Calculated properties

formula, symmetry, case, experimental value, method, remark, result
S3 Se1 Sn2, P3m1, "phosphorus incorporated on the selenium sublattice, 1 in 4", -, PBEsol+D3(BJ), -, theoretical widest gap near the Fermi level 0.445 eV; theoretical gap between filled and empty levels 0.000 eV
Al1 In1 O3, P63/mmc, "neutral fluorine at an interstitial site, 30-atom cell", -, PBE0, -, theoretical widest gap near the Fermi level 3.148 eV; theoretical gap between filled and empty levels 1.196 eV; net spin moment of the cell 1 μB; largest spin moment on one atom 0.539 μB
molybdenum sulfide selenide, C2/m, "chlorine incorporated on the sulfur sublattice (site 2 of 2), 1 in 8", "MoSeS (P3m1): band gap = 1.96 eV (film, 1 layer, 13 K, scanning tunnelling spectroscopy)", PBE+D3(BJ), -, theoretical widest gap near the Fermi level 0.551 eV; theoretical gap between filled and empty levels 0.000 eV
Ge3 N8 Si3, R3, "carbon incorporated on the nitrogen sublattice (next to 3 Ge), 1 in 16", -, HSE06@PBE, doubtful, theoretical widest gap near the Fermi level 2.358 eV
Al1 Ga6 In1 N8, P-42m, "carbon incorporated on the nitrogen sublattice (next to 3 Ga and 1 In), 12.5% C", -, PBE+D2, -, theoretical widest gap near the Fermi level 1.297 eV; theoretical gap between filled and empty levels 0.000 eV
Mo1 Se4 W1, P-6m2, -, "Mo0.5W0.5Se2 (monolayer, P63/mmc): optical gap = 1.57 eV (monolayer, 300 K, photoluminescence)", HSE03, "doubtful: the step to a band edge, which was taken from another method's bands, may not hold here", theoretical widest gap near the Fermi level 1.220 eV; theoretical gap between filled and empty levels 1.220 eV
Al5 In3 Sb8, Pm, "arsenic incorporated on the antimony sublattice (site 4 of 8), 1 in 16", -, HSE06@PBE, -, theoretical widest gap near the Fermi level 0.836 eV; theoretical gap between filled and empty levels 0.836 eV
MoSeTe, P-3m1, "neutral Te-on-Se antisite, under +1.2% of biaxial strain in the (0001) plane (on the ordered crystal's own axes), 24-atom cell", -, PBE0@PBE, -, theoretical widest gap near the Fermi level 1.528 eV; theoretical gap between filled and empty levels 1.528 eV
copper diphosphide, P21/c, "neutral phosphorus-on-copper antisite, 24-atom cell", undoped CuP2 (P21/c): band gap = 1.55 eV (optical absorption edge at room temperature), hybrid DFT (HSE06), -, theoretical widest gap near the Fermi level 0.388 eV; theoretical gap between filled and empty levels 0.388 eV
Cd1 Mg1 O3 Zn1, P-3m1, "neutral cadmium-on-magnesium antisite, 48-atom cell", -, HSE06@PBE, -, theoretical widest gap near the Fermi level 1.831 eV; theoretical gap between filled and empty levels 1.831 eV
K2 Nb1 O6 Sb1, Pmm2, "neutral vacant antimony site, 40-atom cell", -, hybrid DFT (HSE06), -, theoretical widest gap near the Fermi level 1.105 eV; theoretical gap between filled and empty levels 0.101 eV; net spin moment of the cell 5 μB; largest spin moment on one atom 0.774 μB
barium antimonate, P-31m, "neutral vacant oxygen site, 27-atom cell", -, HSE06@PBE, -, theoretical widest gap near the Fermi level 2.542 eV; theoretical gap between filled and empty levels 2.542 eV